Calculated properties

SrMgSb (space group I4/mmm), at 4 GPa
functional: SOGGA
lowest optical phonon at the zone centre (negative if imaginary): 69.44 cm⁻¹

V4Se4BrCl3 (space group Cm)
functional: rVV10
remark: doubtful: the cell and its end members may not have kept one structure
energy of mixing from VSeBr and VSeCl in the P21/m structure: -22.62 meV/atom

YZn2Al (space group Amm2)
functional: PBEsol
energy of formation: -0.4 eV/atom

silver zinc phosphate (space group I-4), -0.8% biaxial strain in the (001) plane
functional: r2SCAN+D3(BJ)
remark: without LO-TO splitting
top optical phonon: 1028 cm-1

Ti2TaNbGe2 (space group P-4m2)
functional: rev-vdW-DF2
computed band gap: 0.0 eV

Si<sub>2</sub>GeSn (space group Cm)
functional: BEEF-vdW
volume: 26 Å³/atom

Sc<sub>2</sub>SSe<sub>2</sub> (space group Immm), +3% biaxial strain in the (001) plane, other dimensions held
functional: r2SCAN0
computed band gap: 2.5 eV

ZrTiGe<sub>2</sub>Si<sub>2</sub> (space group C2)
functional: OFR2
computed band gap: 0.0 eV

Ba<sub>2</sub>YO<sub>3</sub>F (space group P4/nmm)
functional: HSE06
computed band gap: 4.9 eV

Ta<sub>5</sub>TiN<sub>6</sub> (space group Imm2)
functional: LAK
density of states within about 0.4 eV of the Fermi level: 0.128 states/eV per atom

CrAu<sub>4</sub> (space group I4/m)
functional: r2SCAN
remark: not the ground state
density of states within about 0.2 eV of the Fermi level: 0.391 states/eV per atom
spin polarisation near the Fermi level: 20.12 %
largest spin moment on one atom: 3.922 μB
measured: ordered moment = 3.2 μB (Au4X structure, for Cr, literature magnetic measurement)

CdInAsS (space group R3m)
functional: r2SCAN
density: 5.127 g/cm³
mean distance to the nearest neighbour: 2.573 Å
lattice constant a: 4.252 Å
lattice constant c: 20.74 Å
mean distance from the As site to its 4 nearest neighbours: 2.608 Å

KCaI<sub>2</sub>Br (space group P1)
functional: r2SCAN
lattice constant a: 7.885 Å
lattice constant b: 8.004 Å
lattice constant c: 8.855 Å
density: 3.241 g/cm³
mean distance to the nearest neighbour: 3.071 Å
shortest distance from Ca to its first shell of neighbours: 2.913 Å

rocksalt tantalum carbide
functional: PET-MAD-S 1.6 (machine-learned potential)
volume: 11 Å³/atom
measured: volume = 11.04 Å³/atom (diffraction)

Sc<sub>3</sub>Se<sub>2</sub>SF<sub>3</sub> (space group R32)
functional: r2SCAN
energy of formation: -2.8 eV/atom

tetragonal LuSb2O4Cl (space group #123)
functional: PBEsol
hole mass (harmonic mean over directions): 0.742 m_e
shear modulus (Hill average): 49.18 GPa
Young's modulus (Hill average): 124.7 GPa
elastic constant C11: 199.8 GPa
elastic constant C12: 114.0 GPa